Simulation summary

When trigonal LaCrTeO₆ [No. 162] is calculated with DFT-PBEsol, the computed energy gap is 0.00 eV. We ran HSE06@PBE on C<sub>5</sub>GeSi<sub>4</sub> [P3m1] (in the unit cell of HfSi<sub>4</sub>C<sub>5</sub>) and found that its computed energy gap is 2.51 eV. When AsSSbTe<sub>2</sub> [R3m] (external pressure of 1 GPa) is calculated with PBE+D3(BJ), the computed energy gap is 0.27 eV. We ran GW (G0W0 from PBE) on O<sub>3</sub>W [Pm-3m] (uniaxial [110] strain of -1.5%) and found that its computed energy gap is 1.08 eV. Experiment gives unstrained O3W (phase not stated) a band gap of 2.7 eV (indirect, approximate). When NbO<sub>5</sub>Ta [Pm] (uniaxial [100] strain of +2%) is calculated with GW (G0W0 from PBE), the computed energy gap is 3.20 eV. When In4Te2SeS [P3m1] is calculated with hybrid DFT (HSE06) (remark: doubtful: the step to a band edge, which was taken from another method's bands, may not hold here), the computed energy gap is 0.54 eV. We ran PBE+D3(BJ) on GaAl3O6 [R-3] (+1% biaxial strain in the (0001) plane) and found that its computed energy gap is 4.29 eV. Measurements on GaAl3O6 (alloy, R-3c) find a band gap of 7.88 eV (film, XPS energy-loss onset). We ran DFT (r2SCAN) on monoclinic Ag<sub>2</sub>Te ((010) in-plane biaxial strain of +1.6%) and found that its computed energy gap is 0.00 eV. When unstrained Ag2Te (P21/c) is measured, the band gap is 0.01 eV (absorption derived from THz-to-UV reflectivity). When GeHf<sub>2</sub>O<sub>8</sub>Zr [Pmm2] is calculated with DFT-PBEsol, the computed energy gap is 1.14 eV. We ran r2SCAN+D4 on willemite-II N<sub>4</sub>Si<sub>3</sub> and found that its computed energy gap is 4.76 eV. As measured, N4Si3 (amorphous) has a band gap of 5.0 eV (stoichiometric). When AlNbO<sub>6</sub>Sr<sub>2</sub> [P4/mmm] is calculated with PBE+rVV10L, the computed energy gap is 0.48 eV. When 4H-CSi [P6<sub>3</sub>mc] is calculated with GW (G0W0 from PBEsol), the computed energy gap is 3.07 eV. As measured, it has a band gap of 3.26 eV (4H polytype). We ran HSE06@PBE on Hf<sub>3</sub>O<sub>8</sub>Zr [P1] ((001) in-plane biaxial strain of +0.75%) and found that its computed energy gap is 6.03 eV. When Ga<sub>4</sub>SiSn<sub>3</sub> [I-42m] is calculated with DFT-PBEsol, the computed energy gap is 0.00 eV. We ran DFT-PBEsol on Hg<sub>3</sub>MgTe<sub>5</sub>Zn [Imm2] ((100) biaxial strain, ε<sub>∥</sub> = +1.5%, ε<sub>⊥</sub> = 0) and found that its computed energy gap is 0.00 eV. When alpha-CsI<sub>3</sub>Sn [Pm-3m] (uniaxial [111] strain of +1.2%) is calculated with HSE06@PBE, the computed energy gap is 0.83 eV. We ran PW91 on Ga<sub>3</sub>Te [Fm-3m] and found that its computed energy gap is 0.00 eV. When SnSiGe [Cm] (+1.6% biaxial strain in the (100) plane, other dimensions held) is calculated with hybrid DFT (HSE06), the computed energy gap is 0.37 eV. When demicheleite-(Br) (BiBrS) (uniaxial [010] strain of +0.75%) is calculated with PBE0@PBE, the computed energy gap is 3.18 eV. In the lab, unstrained BiBrS (SbSI type, Pnma) shows a band gap of 1.88 eV. We ran DFT-PBEsol on alpha-LiFeO2-type InLiO<sub>2</sub> ((100) in-plane biaxial strain of +2.4%) and found that its computed energy gap is 1.76 eV. When unstrained InLiO2 (tetragonal, I41/amd) is measured, the band gap is 4.0 eV (powder, UV-vis diffuse reflectance). When Al<sub>2</sub>CuO<sub>4</sub> [Fd-3m] is calculated with DFT-PBEsol, the computed energy gap is 0.00 eV. When ClLi<sub>3</sub>O [Pm-3m] ((111) in-plane biaxial strain of +2.25%) is calculated with DFT (r2SCAN), the computed energy gap is 5.33 eV. We ran DFT-PBEsol on CaMg2N2 [P-3m1] and found that its computed energy gap is 2.13 eV. As measured, it has a band gap of 3.25 eV (powder, optical reflectance). When AsCuK<sub>2</sub> [Cmcm] (external pressure of 4.5 GPa) is calculated with PBEsol0, the computed energy gap is 2.57 eV. We ran DFT-PBE on Mn<sub>2</sub>SeTe [R3m] (ferromagnetic (10-10) planes stacked antiferromagnetically) and found that its computed energy gap is 0.80 eV. Experimentally, Mn2SeTe (alloy, P63mc) has a band gap of 2.7 eV (film, UV-visible optical transmission). When BaPbHfZrO6 [Pmmm] is calculated with HSE06@PBE, the computed energy gap is 4.63 eV. When C<sub>8</sub>GeSi<sub>7</sub> [P3m1] is calculated with r2SCAN+rVV10, the computed energy gap is 2.29 eV. We ran PBE0@PBE on an isolated sheet of Al<sub>4</sub>SSe<sub>2</sub>Te (+2% in-plane uniaxial strain perpendicular to the shortest lattice vector) and found that its computed energy gap is 2.81 eV. We ran hybrid DFT (HSE06) on GeMg<sub>2</sub>O<sub>6</sub>Ti [R3] ((0001) biaxial strain, ε<sub>∥</sub> = -3%, ε<sub>⊥</sub> = 0) and found that its computed energy gap is 5.35 eV. When AlGaO<sub>6</sub>Sc<sub>2</sub> [R3] is calculated with DFT (LDA), the computed energy gap is 4.29 eV. We ran DFT-PBE on Si4Ge3C [P-43m] (+3% biaxial strain in the (001) plane) and found that its computed energy gap is 0.00 eV. We ran DFT (LDA) on CaMg<sub>2</sub>Sb<sub>2</sub> [P-3m1] ((10-10) biaxial strain, ε<sub>∥</sub> = +2.4%, ε<sub>⊥</sub> = 0) and found that its computed energy gap is 0.79 eV.